Computed values

When AgAlSe2 [P-4m2] ((001)-plane biaxial strain: -1.5%) is calculated with PBEsol, the volume is 23.8 Å³/atom. In the lab, unstrained AgAlSe2 (I-42d) shows a volume of 23.83 Å³/atom (diffraction).

When PdNiGe [P4/nmm] is calculated with rev-vdW-DF2, the DOS near EF (about ±0.2 eV) is 0.170 states/eV per atom.

We ran LDA on Pb3CdSTe3 [R3m] and found that its formation enthalpy is -0.39 eV atom⁻¹.

We ran PBEsol0+SOC on Mg3Pb3Se5Te [P3m1] and found that its calculated band gap is 1.74 eV.

We ran r2SCAN on In3AlAs4 [Pmm2] and found that its formation enthalpy is -0.44 eV atom⁻¹.

We ran r²SCAN+D4 on Cs2AgAs [Cmcm] (remark: without LO-TO splitting) and found that its highest Γ-point phonon frequency is 215 cm^-1.

We ran LDA on LiF2 [P-1] and found that its calculated direct band gap is 2.570 eV.

When ZrS [P4/nmm] is calculated with GFN1-xTB (tight binding), the lowest zone-center optical phonon frequency (negative if imaginary) is -29.39 cm^-1.